Pb₃Ge₁₃ [#156] (at 1 GPa) was studied in SCAN, where its density of states within about 0.4 eV of the Fermi energy equals 0.163 states/eV per atom.

SnSi₂Ge₃ [#44] (uniaxial [001] strain of +1%) was studied in GFN1-xTB (tight binding), where its volume equals 24.5 Å^3/atom.

PbZnSeTe [#160] was studied in MACE-MPA-0 (machine-learned potential) (remark: without LO-TO splitting), where its highest optical phonon frequency at Γ equals 167 1/cm.

Within rev-vdW-DF2, GeBi₂Te₄ [#160] (remark: doubtful: it includes the strain energy of another functional's geometry) is found to have a heat of formation of -0.18 eV atom⁻¹. Experimentally, GeBi2Te4 (alloy, R-3m) has a formation enthalpy of -114 kJ/mol (quantitative DTA).

Within PET-OMat-S (machine-learned potential), AgTe [#194] is found to have a heat of formation of -0.02 eV atom⁻¹.

Within DFT (PBE), YZnIn [#74] (+3% strain along [010], no Poisson relaxation) is found to have a density of states within about 0.2 eV of the Fermi energy of 0.814 states/eV per atom, an elastic strain energy of 5.270 meV/atom and a uniaxial stress σ (positive in tension) of 2.970 GPa.

SnTa₄C₃Ge₂ [#156] was studied in PET-MAD-S 1.6 (machine-learned potential) (remark: doubtful: it relaxed to a cell whose proportions differ from the given one's by over 8%), where its bulk elastic modulus equals 138 GPa.

Within rev-vdW-DF2, CdSe [#63] is found to have a volume of 25.1 Å^3/atom. When CdSe (P63mc) is measured, the volume is 28.05 Å³/atom (diffraction).

RbAgCl₂ [#164] was studied in PET-OMat-S (machine-learned potential), where its lowest zone-center optical phonon frequency (negative if imaginary) equals 38.46 1/cm.

Within MS2, Co₄GaGe₃ [#26] is found to have a density of states within about 0.4 eV of the Fermi energy of 0.721 states/eV per atom.

Within PW91, SrTl [Pm-3m] (on the lattice of SrCd) is found to have a calculated band gap of 0.00 eV.

PbCdS2 [R-3m] was studied in revPBE, where its calculated band gap equals 0.86 eV.

Within DFT (LDA), Ge₂Sb₂Se₅ [#8] is found to have a volume of 25.0 Å^3/atom.

Within MACE-MPA-0 (machine-learned potential), Zr₂NbAl₉ [#12] is found to have a lowest zone-center optical phonon frequency (negative if imaginary) of 135.3 1/cm.

A sheet of HfS2 was studied in DFT (PBE), where its calculated lowest direct bandgap equals 2.108 eV.

Within DFT (PBE), NiSi [Pm-3m] (on the lattice of NiGa) is found to have a bulk elastic modulus of 114 GPa. Measurements on unstrained NiSi (Pnma) find a bulk modulus of 165 GPa (powder, 300 K, synchrotron X-ray diffraction in a diamond anvil cell).

Within DFT (LDA), Al₃B₅Sb₈ [#156] is found to have a density of states within about 0.4 eV of the Fermi energy of 0.370 states/eV per atom.

ordered W₀.₅Mo₀.₅O₃ [#85] was studied in vdW-DF-cx, where its lowest zone-center optical phonon frequency (negative if imaginary) equals -144.4 1/cm.

Within MACE-MPA-0 (machine-learned potential), ScBiAl₂O₆ [#146] (remark: without LO-TO splitting) is found to have a highest optical phonon frequency at Γ of 662 1/cm.

Within PET-OMAD-S (machine-learned potential), ordered AlP₀.₅As₀.₅ [#25] is found to have a configurational energy relative to the ordered P4̄m2 structure containing 22% unlike pairs of 0.057 meV/atom.

Within DFT (PBEsol), AuMnS2 [R-3m] is found to have a ρ of 7.987 g/cc, a mean nearest-neighbour distance of 2.282 angstrom, a lattice parameter along the a axis of 3.247 angstrom, a lattice parameter c of 21.59 angstrom and a mean distance d_avg of the 6 nearest atoms from the Mn site of 2.271 angstrom.

Within rev-vdW-DF2, GeSb₂S₄ [#160] (uniaxial [112̄0] strain of +1.5%) is found to have an avg. transverse strain εT of -0.515 %.

CoNi3Si8 [I4/mmm] was studied in SevenNet-l3i5 (machine-learned potential), where its heat of formation equals -0.40 eV atom⁻¹.

Within DFT (PBE), Ag₃Cu₃Sn₂ [#6] (biaxial ε∥ = +2%, (001) plane) is found to have a volume of 17.2 Å^3/atom.